PBEsol run on CsNiRhCl6 in P-31m, +1.5% shear strain between [11-20] and [1-100] finished: mean distance to the closest neighbouring atom = 2.430 Å, shortest Ni–neighbor distance in the first coordination shell = 2.320 Å, d_max from Ni to its first coordination shell = 2.344 Å
SevenNet-l3i5+D3(BJ) (machine-learned potential) run on bromoform (CHBr3) in P63, at 1.5 GPa (remark: without LO-TO splitting) finished: highest-frequency Γ mode without LO–TO splitting = 3140 1/cm
PET-OMat-S (machine-learned potential) run on Fe4CoMn3B4 in Amm2 finished: bulk elastic modulus = 141 GPa
PBEsol run on In3Al2As2Sb3 in Cm, biaxially strained by -1% in the (001) plane finished: volume per atom = 29.3 A^3/atom
PBEsol run on Ca3Ag2Ga in P4/mmm, biaxially strained by -1% in the (100) plane finished: average DOS within approximately ±0.2 eV of the Fermi level = 0.610 states/eV per atom, E_strain = 1.352 meV atom⁻¹, mean in-plane stress σ_∥ (positive = tensile) = -0.830 GPa
SevenNet-0 (machine-learned potential) run on Ru3Ni in Imm2 finished: volume per atom = 13.2 A^3/atom
HSE06+D3 run on C16H10ZnN4O2 in P-1, -2.4% axial strain in the [100] direction finished: computed minimum direct band gap = 3.470 eV, E_strain = 0.308 meV atom⁻¹, uniaxial stress (tension positive) = -0.161 GPa
MS-B86bl run on Hg2PoTe in P4/mmm finished: average DOS within approximately ±0.2 eV of the Fermi level = 0.581 states/eV per atom, Fermi velocity averaged over the Fermi surface = 8.426 10⁵ m/s
PBEsol run on VCr2 in P21/m finished: ΔH_f = -0.05 eV/atom
SevenNet-0 (machine-learned potential) run on La5P4As in Immm finished: ΔH_f = -1.58 eV/atom
HSE06 run on LiSr2CuO4 in P4/mmm finished: volume per atom = 13.2 A^3/atom
PBEsol run on Ni3AuCu2In2 in Amm2 finished: average DOS within approximately ±0.2 eV of the Fermi level = 0.505 states/eV per atom
vdW-DF2 run on γ′-Co4N, at 4 GPa finished: average DOS within approximately ±0.2 eV of the Fermi level = 1.455 states/eV per atom, spin polarisation of the electronic states near the Fermi level = -79.87 %, maximum atom-resolved spin moment = 1.907 μB [experimental value: Co4N (Pm-3m): ordered moment 1.75 μB (film, for Co, 17 K, polarised neutron reflectivity at 0.5 T)]
HSE06@PBE run on Ba2ZnB2O6 in R-3m finished: computed minimum direct band gap = 5.553 eV
r²SCAN run on Al6N2P3As in P3m1 finished: bulk elastic modulus = 104 GPa
HSE06+D3 run on C42F28 in P-1 finished: computed band gap = 2.04 eV
PBEsol run on Co4RuNi in P-6m2 finished: magnetic moment per atom = 1.08 Bohr magnetons per atom
r²SCAN run on SrLa2SnO6 in R-3 finished: directionally averaged hole effective mass (harmonic mean) = 1.215 m0, Hill-averaged shear modulus G_H = 50.15 GPa, polycrystalline Young's modulus (Hill) = 128.6 GPa, C11 = 212.2 GPa, C12 = 94.04 GPa
HSE06 run on CoNi4Cu4In3 in P3m1, at 3 GPa finished: computed band gap = 0.00 eV
PBEsol run on Rb2ScSbS4 in P2/m finished: static dielectric constant ε_0 = 24.6
PBEsol run on Pb2CdHgSe4 in I-42m (remark: without LO-TO splitting) finished: highest-frequency Γ mode without LO–TO splitting = 165 1/cm
MACE-MPA-0 (machine-learned potential) run on UCo4Al in F-43m finished: lowest Γ-point phonon frequency excluding acoustic modes (imaginary reported as negative) = -39.28 1/cm
PBEsol run on SrCo3 in R-3m finished: average DOS within approximately ±0.2 eV of the Fermi level = 0.900 states/eV per atom, Fermi velocity averaged over the Fermi surface = 2.874 10⁵ m/s, spin polarisation of the electronic states near the Fermi level = -31.87 %, maximum atom-resolved spin moment = 1.460 μB
PBEsol run on Ta4FeCu3 in Pmmm, lattice fixed to that of Hf4FeCu3 finished: mean distance to the closest neighbouring atom = 2.690 Å, average distance from the Ta site to its first coordination shell = 2.892 Å
MS-B86bl run on W3Ir2Ni in P4/mmm finished: ΔH_f = -0.15 eV/atom
r²SCAN run on CrPt5 in P4/mmm, biaxially strained by -0.5% in the (001) plane finished: computed band gap = 0.00 eV
MS0 run on HfTa2WC3 in R3m (remark: doubtful: it includes the strain energy of another functional's geometry) finished: ΔH_f = -0.42 eV/atom
PBEsol run on Sr3Sc2O6 in I4/mmm, +4.5% shear strain between [100] and [001] finished: effective mass of electrons = 1.31 m0
HSE06 run on Ca2Ag2ZnNi7 in Pm finished: volume per atom = 14.3 A^3/atom
r²SCAN+rVV10 run on Fe6Pd5Ni in Immm finished: average DOS within approximately ±0.4 eV of the Fermi level = 0.629 states/eV per atom, spin polarisation of the electronic states near the Fermi level = -58.85 %, maximum atom-resolved spin moment = 3.233 μB
HSE06+D3 run on C6H18Cl4P2Si in P21/c, at 0.5 GPa finished: computed minimum direct band gap = 5.636 eV
PBEsol+DMFT run on Ba2CoNaN in P4/mmm finished: largest paramagnetic-state d-shell local moment at long times = 0.790 μB, largest instantaneous d-shell magnetic moment = 1.697 μB, mass enhancement m*/m = 1.896